At the PBEsol level, ordered Sc0.5Al0.5N [#156] (-4.5% (0001) biaxial strain) shows a calculated smallest direct gap of 2.777 eV.

According to PBEsol, CaAgTeF [#129] has a formation energy of -1.9 eV per atom.

According to LDA, AlBN2 [Cm] has a calculated band gap of 4.3 eV.

At the HSE06@PBE level, rock-salt LiCl [#225] shows a calculated smallest direct gap of 7.872 eV. In the lab, it shows a band gap of 9.4 eV (rock salt, mostly low-temperature values).

According to GW (G0W0@PBE), GaAl2N3 [#156] has a calculated smallest direct gap of 4.432 eV. Experiment gives GaAl2N3 (alloy, P63mc) a band gap of 4.87 eV (film, optical transmittance and reflectance).

At the SCAN level, Hf3TiNi4Sn4 [#215] (remark: doubtful: it includes the strain energy of another functional's geometry) shows a formation energy of -0.7 eV per atom.

At the revTPSS level, SrFe2As2 [#69] shows a density of states within about 0.4 eV of the Fermi level of 0.730 states/eV per atom.

According to PBEsol, rock-salt BaO [Fm-3m] (remark: doubtful; without LO-TO splitting) has a highest zone-center phonon of 78 cm⁻¹. Experiment gives it a highest zone-centre phonon of 146 cm⁻¹ (infrared TO mode).

At the PBEsol level, NiPd [#141] (lattice parameters set to NiCu values) shows a density of states within about 0.2 eV of the Fermi level of 1.362 states/eV per atom, a mean Fermi velocity of 2.844 10⁵ m/s, a spin polarisation near the Fermi level of -67.48 % and a largest spin moment on one atom of 0.719 μB.

At the GFN1-xTB (tight binding) level, fluorite-type CoSi2 [#225] (5 GPa) shows a volume of 13 Å³ per atom. As measured, CoSi2 (Fm-3m) at ambient pressure has a volume of 12.87 Å³/atom (diffraction).

At the r2SCAN level, full-Heusler ScPt2Sn shows a density of states within about 0.2 eV of the Fermi level of 0.485 states/eV per atom and a mean Fermi velocity of 6.968 10⁵ m/s.

At the PBEsol level, rock-salt CaS (2 GPa) shows a hole mass (harmonic mean over directions) of 0.462 m_e, a shear modulus (Hill average) of 44.73 GPa, a Young's modulus (Hill average) of 110.6 GPa, an elastic constant C11 of 159.5 GPa and an elastic constant C12 of 25.02 GPa.

According to revPBE, zinc-blende AlAs [F-43m] (at 1 GPa) has an electron effective mass of 0.31 electron masses. In experiments on AlAs (F-43m) at ambient pressure, the electron mass is 0.71 m_e (density-of-states, X minimum).

According to PET-MAD-S 1.6 (machine-learned potential), TiHfCN [#156] (remark: without LO-TO splitting) has a highest zone-center phonon of 727 cm⁻¹.

At the GW (G0W0@PBE) level, AlBP2 [P-4m2] shows a calculated smallest direct gap of 1.483 eV.

At the PET-OMAD-S (machine-learned potential) level, c-BP shows a bulk modulus of 159 GPa. In experiments on it, the bulk modulus is 173 GPa (zinc blende, elastic measurements).

According to PBEsol, bcc Ba (1.5 GPa) has an elastic constant C44 of 13.24 GPa, a Poisson's ratio (Hill average) of 0.257, a longitudinal speed of sound in a polycrystal of 2.263 km/s, a transverse speed of sound in a polycrystal of 1.294 km/s and an elastic Debye temperature of 115.4 K. As measured, Ba (Im-3m) at ambient pressure has a C44 of 9.5 GPa (300 K, inelastic neutron scattering) and a transverse speed of sound of 1160 m/s (295 K). As measured, Ba (bcc (A2), Im-3m) at ambient pressure has a Poisson's ratio of 0.276. As measured, Ba (bcc, Im-3m) at ambient pressure has a longitudinal speed of sound of 2080 m/s, or 2.08 km/s (293 K) and a Debye temperature of 110 K.

According to PBEsol, NiAs-type PtSn [P63/mmc] (-2.4% biaxial strain in the (0001) plane) has a resistivity from phonons at 300 K (in the basal plane) of 6.732 μΩ cm, a resistivity from phonons at 300 K (along c) of 13.70 μΩ cm, an electron-phonon coupling constant λ of 0.364 and an electrons' mean free path at 300 K of 13.59 nm.

At the rev-vdW-DF2 level, ordered Mg0.75Hg0.25Se [#215] shows a formation energy of -0.9 eV per atom.

At the r2SCAN level, VNbCS [#160] shows a lowest optical phonon at the zone centre (negative if imaginary) of 199.9 cm⁻¹.

At the PBEsol level, B3 ZnO (+0.75% (001) biaxial strain) shows a density of 5.718 g/cm³, a mean distance to the nearest neighbour of 1.973 Å, a shortest distance from Zn to its first shell of neighbours of 1.973 Å, a longest distance from Zn to its first shell of neighbours of 1.973 Å and a strain normal to the (001) plane of -1.186 %. In experiments on unstrained ZnO (hexagonal, P63mc), the density is 5.66 g/cm³.

According to PET-OMAD-S (machine-learned potential), O3-NaCoO2 (+0.5% (0001) biaxial strain) has an energy relative to the unstrained cell of 0.490 meV/atom and a mean in-plane stress, positive in tension of 1.740 GPa.

At the GW (G0W0@PBEsol) level, zinc-blende Si0.5Ge0.5 ((001) biaxial strain, ε_∥ = +1%, ε_⊥ = 0) shows a calculated smallest direct gap of 2.283 eV.

At the PBEsol level, AlB2-type TaB2 (-1% (11-20) biaxial strain) shows a phonon-limited resistivity at 300 K of 9 μΩ cm. When unstrained TaB2 (P6/mmm) is measured, the resistivity is 33 μΩ cm (298 K).